* H3KNa2 in Immm, orthorhombic: MACE-MPA-0 (machine-learned potential) bulk modulus K 19 GPa
* AsP2SeY4 in P2/m, monoclinic: AM05 (remark: doubtful: it includes the strain energy of another functional's geometry) E_f -1.72 eV/atom
* PSeSn in Immm, orthorhombic: PBEsol (remark: without LO-TO splitting) highest phonon wavenumber at q = 0 (without LO–TO splitting) 614 cm⁻¹
* C2Ge2MoTa3 in P3m1, trigonal: MACE-MPA-0 (machine-learned potential) Voigt–Reuss–Hill shear modulus 98.39 GPa, Hill-averaged Young's modulus 255.6 GPa, elastic constant C11 341.8 GPa, elastic constant C12 143.5 GPa, elastic constant C13 167.7 GPa, elastic constant C33 270.9 GPa
* C2P2Ta3Ti in P3m1, trigonal: PBEsol cell volume per atom 13.0 Å3/atom
* In3LaPt in I4mm, tetragonal: PBEsol E_f -0.61 eV/atom
* GaO2SY in P4mm, tetragonal: HSE06 computed minimum direct band gap 3.295 eV
* BaSrPd2Ga2 in P-3m1: PBEsol minimum optical phonon frequency ω_min at the Γ point (imaginary modes negative) 59.10 cm⁻¹, phonon-induced electrical resistivity parallel to the basal plane at 300 K 21.74 micro-ohm cm, 300 K lattice-scattering resistivity along c 60.64 micro-ohm cm, electron-phonon coupling strength λ 0.464, electron MFP at 300 K 6.310 nm
* CaZrO3 in R3c: r2SCAN cell volume per atom 13.2 Å3/atom; vs expt.: CaZrO3 (Pm-3m): volume 12.99 Å³/atom (diffraction)
* GeO6Sr2Ti in Fm-3m, cubic: M06-2X computed bandgap 8.05 eV
* Ag7Sn in Fm-3m, cubic, (111) in-plane biaxial strain of +1%: LDA DOS near EF (about ±0.2 eV) 0.248 states/eV per atom, ΔE vs. the undeformed cell 2.224 meV atom⁻¹, mean in-plane stress σ∥ (positive = tensile) 2.092 GPa
* IrNaS2 in R-3m, rhombohedral: r2SCAN minimum optical phonon frequency ω_min at the Γ point (imaginary modes negative) 125.4 cm⁻¹, mean high-frequency relative permittivity 8.524, n_avg (long-wavelength limit, mean over directions) 2.920
* AlMgNbO6Sr in F-43m, cubic: PBEsol mean high-frequency relative permittivity 4.715, onset energy of strong light absorption (abs. coeff. 10/μm) 3.697 eV, reflectivity at 589 nm 17.07 %, real part of the complex refractive index at 589 nm 2.408, k (589 nm) 0.000, real part of the complex refractive index at 193 nm 1.592
* TaTiMo2 in C2/m, on the lattice of TaWMo2: optB88-vdW computed bandgap 0.00 eV
* Al3AsPSb in Cm, monoclinic, sheared by +6.75% between the [010] and [001] axes: TPSSh computed minimum direct band gap 1.360 eV
* titanium orthosilicate in Cmmm, orthorhombic, sheared by +3% between the [010] and [001] axes: DD-RSH-CAM computed minimum direct band gap 3.688 eV